CdGePAs (#5), Sb on the Ge site (Sb_Ge), 1 of 10 replaced by r²SCAN -> lattice constant a 8.347 Å, unit-cell edge length b 11.21 Å, unit cell dimension c 5.850 Å, average distance from the impurity site to the 4 nearest atoms 2.588 Å, relative change in volume per atom 2.233 %
Co2NiCu3Al6 (P1), Li substituting for Cu (site 2 of 3), 1 in 9 by PBEsol -> lattice constant a 5.006 Å, unit-cell edge length b 5.007 Å, unit cell dimension c 6.487 Å, average distance from the impurity site to the 8 nearest atoms 2.524 Å, relative change in volume per atom 0.162 %
PtNi3Ge2 (#99), Pb on the Ge site (Pb_Ge) (next to 5 Ni and 4 Pt), 1 of 8 replaced by r²SCAN -> lattice constant a 3.622 Å, unit cell dimension c 6.125 Å, average distance from the impurity site to the 9 nearest atoms 2.673 Å, relative change in volume per atom 3.530 %
TiPd5Cu2 (I4/mmm) by r²SCAN -> lattice constant a 3.971 Å, unit cell dimension c 14.22 Å, mass per unit volume 10.47 g/cm³, mean NN distance 2.635 Å, minimum atomic pair distance r_min 2.606 Å
ScPtGa (#187) by r²SCAN -> lattice constant a 4.351 Å, unit cell dimension c 3.163 Å
BaAg2F8 (#97), Au on the Ag site (Au_Ag), 1 of 6 replaced by HSE06 -> lattice constant a 5.856 Å, unit cell dimension c 11.93 Å, average distance from the impurity site to the 4 nearest atoms 1.921 Å, relative change in volume per atom 0.694 %
Ga3Al3P2As4 (#25) by r²SCAN -> lattice constant a 3.962 Å, unit-cell edge length b 11.89 Å, unit cell dimension c 5.598 Å
Ca3BiO6 (#148) by r²SCAN -> lattice constant a 9.662 Å, unit cell dimension c 11.35 Å
Sc5HfN4 (C2/m) by r²SCAN -> lattice constant a 13.91 Å, unit-cell edge length b 3.211 Å, unit cell dimension c 6.457 Å, mass per unit volume 5.437 g/cm³, mean NN distance 2.220 Å, β (conventional cell) 103.4 °
τ-Co23B6, Cu on the Co site (Cu_Co) (next to 12 Co), 1 of 23 replaced by PBEsol -> lattice constant a 10.29 Å, average distance from the impurity site to the 12 nearest atoms 2.474 Å, relative change in volume per atom 0.254 %
TiCoCuSn (F-43m), Bi substituting for Sn, 1 in 8 by r²SCAN -> lattice constant a 6.127 Å, average distance from the impurity site to the 8 nearest atoms 2.717 Å, relative change in volume per atom 1.509 %
Ta2CSe2 (#12) by r2SCAN+D3(BJ) -> lattice constant a 5.754 Å, unit-cell edge length b 3.319 Å, unit cell dimension c 9.254 Å, mass per unit volume 10.22 g/cm³, mean NN distance 2.382 Å, average distance d_avg from Se to the 3 nearest atoms 2.606 Å
Hf2TaNbC4 (#139), Si on the C site (Si_C) (next to 4 Hf, 1 Nb and 1 Ta), 1 of 16 replaced by r²SCAN -> lattice constant a 4.599 Å, unit cell dimension c 9.170 Å, average distance from the impurity site to the 6 nearest atoms 2.422 Å, relative change in volume per atom 3.046 %
Cd3ZnS3Se (#38), Hg on the Cd site (Hg_Cd) (next to 2 S and 2 Se), 1 of 12 replaced by r²SCAN -> lattice constant a 4.100 Å, unit-cell edge length b 8.251 Å, unit cell dimension c 11.67 Å, average distance from the impurity site to the 4 nearest atoms 2.580 Å, relative change in volume per atom 0.151 %
Mg2Zn2S3Se (#160), Ga on the Zn site (Ga_Zn) (next to 4 S), 1 of 8 replaced by r²SCAN -> lattice constant a 3.979 Å, unit cell dimension c 38.80 Å, average distance from the impurity site to the 4 nearest atoms 2.469 Å, relative change in volume per atom 1.339 %
Y2CoAl (P4/mmm) by r²SCAN -> lattice constant a 3.480 Å, unit cell dimension c 7.192 Å, mass per unit volume 5.026 g/cm³, mean NN distance 3.006 Å, minimum atomic pair distance r_min 2.961 Å
La3Ir7Rh2 (#12), Co on the Rh site (Co_Rh), 1 of 6 replaced by r²SCAN -> lattice constant a 9.278 Å, unit-cell edge length b 5.367 Å, unit cell dimension c 9.351 Å, average distance from the impurity site to the 6 nearest atoms 2.619 Å, relative change in volume per atom -0.353 %
Ca9Mg9Pd17AuSi18 (#160) by r²SCAN -> lattice constant a 12.75 Å, unit cell dimension c 20.95 Å
GeBiTe3 (P-31m), P substituting for Te, 1 in 18 by r2SCAN+D3(BJ) -> lattice constant a 7.284 Å, unit cell dimension c 7.344 Å, mean nearest-neighbor distance dNN of the dopant site 2.304 Å, relative change in volume per atom -3.201 %
Cd4SSe3 (#6) by r²SCAN -> lattice constant a 7.437 Å, unit-cell edge length b 4.296 Å, unit cell dimension c 14.00 Å
InGa2As3 (P1) by r²SCAN -> lattice constant a 5.810 Å, unit-cell edge length b 7.101 Å, unit cell dimension c 8.232 Å
La2NiCuGe2 (#187), Lu on the La site (Lu_La), 1 of 8 replaced by r²SCAN -> lattice constant a 4.184 Å, unit cell dimension c 8.408 Å, average distance from the impurity site to the 12 nearest atoms 3.147 Å, relative change in volume per atom -2.111 %
Mo2GaC (R3m), Mn substituting for Mo (site 1 of 2), 25% Mn by PBEsol -> lattice constant a 2.974 Å, unit cell dimension c 19.40 Å, average distance from the impurity site to the 3 nearest atoms 1.949 Å, relative change in volume per atom -4.226 %
BaZrSiO5 (#15), Lu on the Ba site (Lu_Ba), 1 of 4 replaced by r²SCAN -> lattice constant a 6.930 Å, unit-cell edge length b 9.365 Å, unit cell dimension c 7.456 Å, average distance from the impurity site to the 7 nearest atoms 2.394 Å, relative change in volume per atom -3.688 %
PdNi4AlP (#123), Cu on the Pd site (Cu_Pd), 1 of 4 replaced by r²SCAN -> lattice constant a 3.618 Å, unit cell dimension c 6.299 Å, average distance from the impurity site to the 12 nearest atoms 2.561 Å, relative change in volume per atom -0.909 %
TaPd (#129), W on the Pd site (W_Pd), 6.25% W substitution by r²SCAN -> lattice constant a 3.278 Å, unit cell dimension c 6.121 Å, average distance from the impurity site to the 14 nearest atoms 2.951 Å, relative change in volume per atom 0.355 %
Ta8Nb2C5 (#2), Ti on the Ta site (Ti_Ta) (site 1 of 4), 1 of 16 replaced by r²SCAN -> lattice constant a 3.112 Å, unit-cell edge length b 7.319 Å, unit cell dimension c 9.603 Å, average distance from the impurity site to the 3 nearest atoms 2.167 Å, relative change in volume per atom -0.249 %
rhombohedral CrCl3 (R-3) by rev-vdW-DF2 -> lattice constant a 5.948 Å, unit cell dimension c 17.10 Å, mass per unit volume 3.011 g/cm³, mean NN distance 2.341 Å, average layer-to-layer distance 5.699 Å; vs observed: a = 6 Å (FeCl3 type); CrCl3 (hexagonal): density = 2.87 g/cm³ (298 K)
LiAlTe2 (I-42d) by r²SCAN -> lattice constant a 6.389 Å, unit cell dimension c 11.83 Å; vs observed: a = 6.351, c = 11.691 Å
Mg2MnO3 (#71) by r²SCAN -> lattice constant a 3.014 Å, unit-cell edge length b 4.286 Å, unit cell dimension c 9.132 Å
LiCu3TiTe4 (#215), Na on the Li site (Na_Li), 1 of 4 replaced by r²SCAN -> lattice constant a 6.130 Å, average distance from the impurity site to the 4 nearest atoms 2.836 Å, relative change in volume per atom 2.151 %
NaBa2O6I (#139) by r²SCAN -> lattice constant a 5.894 Å, unit cell dimension c 8.333 Å